r2SCAN predicts that TiTa3Al8 (P4/mmm) has a shear modulus of 105 GPa and a modulus of elasticity of 253 GPa.
r2SCAN gives triclinic La$_8$Sc$_8$SbAsSe$_{12}$S$_8$Br$_2$ (No. 1) a shear modulus of 34 GPa and a modulus of elasticity of 87 GPa.
r²SCAN+rVV10 gives rhombohedral (CO$_2$)$_3$(BCl$_3$) (No. 146) a shear modulus of 3 GPa and a modulus of elasticity of 7 GPa.
r2SCAN gives hexagonal KSr$_2$PCl$_2$ (No. 194) a shear modulus of 17 GPa and a modulus of elasticity of 42 GPa.
r2SCAN predicts that LuCo (Pm-3m) has a shear modulus of 62 GPa and a modulus of elasticity of 152 GPa.
PBEsol predicts that Li3Ir8Ge5 (Pm-3m) has a shear modulus of 97 GPa and a modulus of elasticity of 256 GPa.
r2SCAN gives orthorhombic TaW$_2$B$_3$ (No. 63) a shear modulus of 213 GPa and a modulus of elasticity of 528 GPa.
r2SCAN gives NbPt3 (I4/mmm) a shear modulus of 112 GPa and a modulus of elasticity of 296 GPa.
r2SCAN predicts that orthorhombic WRe$_3$Fe$_4$P$_4$ (No. 26) has a shear modulus of 172 GPa and a modulus of elasticity of 437 GPa.
r2SCAN gives orthorhombic Rh$_5$Si$_3$ (No. 55) a shear modulus of 82 GPa and a modulus of elasticity of 217 GPa.
r²SCAN+rVV10 predicts that triclinic SnGe$_3$(SeO$_3$)$_8$ (No. 2) has a shear modulus of 26 GPa and a modulus of elasticity of 65 GPa.
r2SCAN predicts that monoclinic Rh$_7$CuGe$_8$ (No. 6) has a shear modulus of 73 GPa and a modulus of elasticity of 191 GPa.
r2SCAN gives orthorhombic Li$_2$Ga$_2$TiGeO$_8$ (No. 19) a shear modulus of 78 GPa and a modulus of elasticity of 199 GPa.
r²SCAN+rVV10 gives tetragonal NdOBr (No. 129) a shear modulus of 32 GPa and a modulus of elasticity of 79 GPa.
r2SCAN predicts that Sc17RuTaMo2O36 (P1) has a shear modulus of 79 GPa and a modulus of elasticity of 207 GPa.
r2SCAN predicts that monoclinic RuRh (No. 12) has a shear modulus of 145 GPa and a modulus of elasticity of 376 GPa.
r²SCAN+U predicts that triclinic Mg$_{24}$CrV$_5$O$_{30}$ (No. 2) has a shear modulus of 97 GPa and a modulus of elasticity of 244 GPa.
r2SCAN predicts that orthorhombic LuY$_4$Co$_4$Al$_3$ (No. 26) has a shear modulus of 36 GPa and a modulus of elasticity of 93 GPa.
r2SCAN gives orthorhombic CoSi (No. 62) a shear modulus of 135 GPa and a modulus of elasticity of 329 GPa.
r2SCAN gives tetragonal Lu$_2$MgPd$_2$ (No. 127) a shear modulus of 25 GPa and a modulus of elasticity of 69 GPa.
r2SCAN predicts that monoclinic Na$_8$Ta$_9$N$_{18}$ (No. 12) has a shear modulus of 88 GPa and a modulus of elasticity of 216 GPa.
r2SCAN gives tetragonal Sr$_2$LaAl$_2$O$_7$ (No. 139) a shear modulus of 75 GPa and a modulus of elasticity of 194 GPa.
r2SCAN predicts that orthorhombic Co$_2$FeSi (No. 63) has a shear modulus of 119 GPa and a modulus of elasticity of 302 GPa.
r2SCAN gives hexagonal La$_2$RuAl$_3$ (No. 194) a shear modulus of 48 GPa and a modulus of elasticity of 120 GPa.
r2SCAN gives trigonal Al$_3$GeTe$_2$ (No. 156) a shear modulus of 12 GPa and a modulus of elasticity of 31 GPa.
r2SCAN predicts that Sc4Zr2Cu8Be12Zn3 (C2/m) has a shear modulus of 88 GPa and a modulus of elasticity of 213 GPa.
r2SCAN predicts that monoclinic MoCrAl$_3$Si (No. 7) has a shear modulus of 83 GPa and a modulus of elasticity of 206 GPa.
r2SCAN gives rhombohedral Li$_3$YPt$_2$In$_2$ (No. 160) a shear modulus of 25 GPa and a modulus of elasticity of 68 GPa.
r2SCAN gives C40 TiSi$_2$ (No. 180) a shear modulus of 129 GPa and a modulus of elasticity of 301 GPa. Experimentally, TiSi2 (Fddd) has a shear modulus of 116.9 GPa (single crystal, Hill average of Nakamura's measured elastic constants) and a Young's modulus of 265 GPa.
r2SCAN gives triclinic MnPd$_{15}$AsS$_{15}$ (No. 1) a shear modulus of 32 GPa and a modulus of elasticity of 88 GPa.
r2SCAN predicts that Zr15WN16 (Im-3m) has a shear modulus of 159 GPa and a modulus of elasticity of 398 GPa.
r2SCAN predicts that tetragonal Mg$_2$Ru$_3$Al$_2$ (No. 139) has a shear modulus of 73 GPa and a modulus of elasticity of 179 GPa.